Simulation summary

- B1 CrC, +0.8% biaxial strain in the (110) plane: optB88-vdW atomic volume 9 Å³/atom
- Ru2NiCu [R-3m]: PBEsol (remark: without LO-TO splitting) highest phonon wavenumber at q = 0 (without LO–TO splitting) 267 cm⁻¹
- CuSiO3 [Pmma], +1.5% uniaxial strain along [010]: r2SCAN+D3(BJ) (remark: not the ground state) wavenumber of the lowest-lying optical phonon at the Brillouin zone centre (negative if imaginary) 43.27 cm⁻¹
- WSnS2Se2 [P-3m1], on the lattice of VSnS2Se2: r2SCAN+rVV10 (remark: without LO-TO splitting) highest phonon wavenumber at q = 0 (without LO–TO splitting) 371 cm⁻¹
- La2GaFeO6 [R-3]: PBEsol+SOC (remark: not the ground state; doubtful: the gap is so narrow that the bands may be inverted) hole effective mass (harmonic mean over directions) 1.077 m_e
- Ga5N4P [Imm2]: GFN1-xTB (tight binding) Debye temperature ΘD from the average sound velocity 418.3 K
- Cs2MgCdAs2 [P-4m2]: PBEsol atomic volume 30 Å³/atom
- L10 CoPt [P4/mmm], +2% uniaxial strain along [001]: r²SCAN length of lattice vector a 2.659 Å, cell length c 3.805 Å, mass per unit volume 15.67 g/cm³, mean nearest-neighbour distance 2.659 Å, minimum first-shell distance around Pt 2.659 Å, maximum first-shell Pt–neighbour separation r_max 2.675 Å; vs measured: unstrained CoPt (P4/mmm): a = 2.691, c = 3.684 Å (diffraction); unstrained CoPt (phase not stated): density = 15.7 g/cm³ (X-ray density)
- BaCuBSe3 [C2/m], at 6 GPa: MACE-MPA-0 (machine-learned potential) (remark: without LO-TO splitting) highest phonon wavenumber at q = 0 (without LO–TO splitting) 693 cm⁻¹
- K2Li4BiSb [Pmm2]: PBEsol+D3(BJ) (remark: doubtful: it relaxed to a cell whose proportions differ from the given one's by over 8%) formation energy per atom -0.6 eV per atom
- MgScPt [Cmcm], -4.5% biaxial strain in the (001) plane, other dimensions held: HSE06 wavenumber of the lowest-lying optical phonon at the Brillouin zone centre (negative if imaginary) 73.05 cm⁻¹
- In3Ga2P2Sb3 [C2], +1.6% biaxial strain in the (010) plane, other dimensions held: r²SCAN wavenumber of the lowest-lying optical phonon at the Brillouin zone centre (negative if imaginary) 62.15 cm⁻¹
- Cu2HgI4 [P-42m]: PBEsol mass per unit volume 6.167 g/cm³, mean nearest-neighbour distance 2.615 Å, length of lattice vector a 5.999 Å, cell length c 6.250 Å, avg. NN distance at the Cu site (4 neighbors) 2.581 Å; vs measured: a = 6.08, c = 6.135 Å (diffraction); Cu2HgI4 (α, F-43m): density = 6.116 g/cm³
- Ge2SiC [P3m1]: optPBE-vdW formation energy per atom 0.4 eV per atom
- Ag2CdGeS3Se [Cm]: HSE06 calculated Eg^dir 1.416 eV
- MoZn2Ga [P4/mmm]: r²SCAN mass per unit volume 8.626 g/cm³, mean nearest-neighbour distance 2.667 Å, length of lattice vector a 3.772 Å, cell length c 4.012 Å, avg. NN distance at the Mo site (12 neighbors) 2.724 Å
- Ca2In2Se5 [P-3m1]: PET-MAD-S 1.6+D3(BJ) (machine-learned potential) formation energy per atom -1.4 eV per atom
- BaSnWO6 [P312]: r²SCAN formation energy per atom -2.4 eV per atom
- Ti3VC2N2 [Cmmm]: PBEsol wavenumber of the lowest-lying optical phonon at the Brillouin zone centre (negative if imaginary) 168.6 cm⁻¹, electron-phonon coupling parameter 0.593, electronic MFP λe (T = 300 K) 4.186 nm
- B4P3Sb [Amm2], +0.75% uniaxial strain along [100]: r²SCAN atomic volume 13 Å³/atom
- BaSrMnWO6 [F-43m]: r²SCAN magnetic moment 0.5 μB per atom
- Co2AlGa2 [P-3m1]: PET-OMat-S (machine-learned potential) C44 56.88 GPa, Poisson's ratio (Voigt–Reuss–Hill average) 0.284, isotropic aggregate VP 5.680 km/s, aggregate shear-wave velocity VS 3.118 km/s, Debye temperature ΘD from the average sound velocity 431.9 K
- AgAl4 [P-6m2]: r²SCAN atomic volume 16 Å³/atom
- RbK2NaBr4 [P2/m], +3% biaxial strain in the (001) plane: optPBE-vdW calculated Eg^dir 3.948 eV
- Zr3V2Zn [P4/mmm]: PET-OMAD-S (machine-learned potential) (remark: not the ground state) wavenumber of the lowest-lying optical phonon at the Brillouin zone centre (negative if imaginary) 69.47 cm⁻¹
- BeMgZn2S4 [P-42m], -1% biaxial strain in the (100) plane: r²SCAN static dielectric constant κ 8
- ScCo3C [Pm-3m]: LDA atomic volume 10 Å³/atom
- WO3 [P4/nmm]: PBEsol calculated Eg^dir 0.573 eV; vs measured: WO3 (P21/c): smallest direct gap = 3.5 eV (direct optical gap, photoelectrochemical)
- Sc2Au4Cu2B [I4/mmm]: HSE06 atomic volume 16 Å³/atom
- HfZrSe10 [Amm2]: PET-OMAD-S+D3(BJ) (machine-learned potential) bulk modulus 38 GPa
- LaCuSi [P63/mmc]: PET-OMat-S (machine-learned potential) wavenumber of the lowest-lying optical phonon at the Brillouin zone centre (negative if imaginary) 81.50 cm⁻¹
- LiTaO2 [P63/mmc]: LDA (VWN) electron effective mass m* 1.41 m_e